DFT results

crystal; symmetry; system; method; remark; result; lab value
Na5Mo7Si4N18; P3m1; -; r2SCAN; the magnetic order is undecided; "maximum magnetic moment on an individual atom 0.22 μB; magnetic polarization J 0.04 T; abs((N_↑ − N_↓)/(N_↑ + N_↓)) at E_F 27 %; energy change from FM to the most stable non-FM ordering 0.0 meV per magnetic atom"; -
Mn3Co4Al; I4/mmm; (100) surface plane; r2SCAN; -; electron work function 4.54 eV; -
MgCo2Zn; I4/mmm; -; r2SCAN; -; V/N 13.0 Å³ per atom; -
Ag7BeCdIn23As16Se16; P1; -; HSEsol; -; "ρ_calc 5.71 g cm⁻³; ΔE vs. competing phases 19 meV atom⁻¹"; -
K4BeP2; R-3m; -; r2SCAN; -; total magnetic moment per atom 0.00 μB per atom; -
CsCu2PaSe4; Amm2; -; r2SCAN; -; E_form -1.14 eV per atom; -
Na3La(O2)3; P213; (111) surface plane; r2SCAN; may be polar; surface energy 0.70 J m⁻²; -
Lu6Y6Ni2CuGa3Ge6; P21/m; -; PBEsol; -; total magnetic moment per atom 0.00 μB per atom; -
rock-salt terbium phosphide; -; -; r2SCAN; -; "shear modulus μ 65 GPa; elastic modulus (E) 157 GPa"; -
YSbCl3; P-3; -; r2SCAN+rVV10; -; V/N 31.8 Å³ per atom; -
Ti5TaO3; P31m; -; r2SCAN; -; E_form -1.84 eV per atom; -
Ta8Nb8InSe6S; P4mm; -; optB88-vdW; -; "ρ_calc 10.31 g cm⁻³; ΔE vs. competing phases 22 meV atom⁻¹; density of states at the Fermi energy 0.58 per eV per atom"; -
indium monosulfide; R3m; -; r2SCAN+rVV10; -; "shear modulus μ 18 GPa; elastic modulus (E) 45 GPa"; -
CsCl-type iron monosilicide; -; -; r2SCAN; -; "shear modulus μ 138 GPa; elastic modulus (E) 355 GPa"; FeSi (P213): shear modulus 116.5 GPa (ultrasonic interferometry with synchrotron X-rays), Young's modulus 310 GPa
Be(HCO3)2; P4122; -; r2SCAN+rVV10; -; V/N 9.8 Å³ per atom; -
WMoO6; P-1; -; r2SCAN; -; "ρ_calc 5.83 g cm⁻³; ΔE vs. competing phases 1 meV atom⁻¹; cohesive energy of the solid 6.02 eV per atom"; -
neodymium disilicate; P41212; -; r2SCAN; -; "shear modulus μ 50 GPa; elastic modulus (E) 133 GPa"; Nd2Si2O7 (type A, P41): Young's modulus 153 GPa (ceramic, 300 K, nanoindentation)
cubic lead titanate; Pm-3m; (210) surface plane; r2SCAN; -; surface energy 0.84 J m⁻²; -
YHI2; P63/mmc; -; r2SCAN+rVV10; -; "ρ_calc 5.37 g cm⁻³; ΔE vs. competing phases -65 meV atom⁻¹; cohesive energy of the solid 3.79 eV per atom"; -
LiTaSiO5; Pnma; -; r2SCAN; -; "ρ_calc 5.36 g cm⁻³; ΔE vs. competing phases -8 meV atom⁻¹; cohesive energy of the solid 6.53 eV per atom"; -
Si9O17Te; P21; -; HSE06; -; "calculated min. direct gap 4.22 eV; calculated E_g (with SOC) 4.20 eV"; -
AgBiS2; P-3m1; -; r2SCAN+rVV10; -; "ρ_calc 6.61 g cm⁻³; ΔE vs. competing phases 58 meV atom⁻¹; cohesive energy of the solid 3.24 eV per atom; density of states at the Fermi energy 0.24 per eV per atom"; AgBiS2 (matildite, P-3m1): density 6.99 g/cm³ (calculated from X-ray cell)
Se2S; C2; (010) surface plane; r2SCAN; may be polar; surface energy 0.09 J m⁻²; -
Mg12Zn3GaSe16; R3m; -; HSEsol; -; V/N 25.1 Å³ per atom; -